How well do first-principles methods describe CsMnI3 (P63/mmc)?

Volume. Calculations give 41.7 Å³/atom with r2SCAN+U, 42.83 Å³/atom with PET-OMat-S (machine-learned potential), 42.42 Å³/atom with CHGNet 0.3.0 (machine-learned potential), 43.38 Å³/atom with PW91+U, 42.28 Å³/atom with PBE, 41.8 Å³/atom with SevenNet-l3i5 (machine-learned potential), 41.27 Å³/atom with r2SCAN, 34.24 Å³/atom with LDA, 39.61 Å³/atom with r2SCAN+U+rVV10, 36.44 Å³/atom with PBEsol, 42.83 Å³/atom with MACE-MPA-0 (machine-learned potential) and 39.1 Å³/atom with r2SCAN+rVV10. Measurements give 40.42 Å³/atom (diffraction).

Curie-Weiss temperature. Calculations give -97 K with r2SCAN+U+rVV10. Experiment gives -165 K (Curie-Weiss fit above 190 K, magnetic susceptibility).

Lattice constant c. Calculations give 6.946 Å with r2SCAN and 6.964 Å with PBE. In the lab it is 6.958 Å (diffraction).

Lattice constant a. Calculations give 8.376 Å with PBE and 8.283 Å with r2SCAN. Measurements give 8.18 Å (single crystal, X-ray diffraction).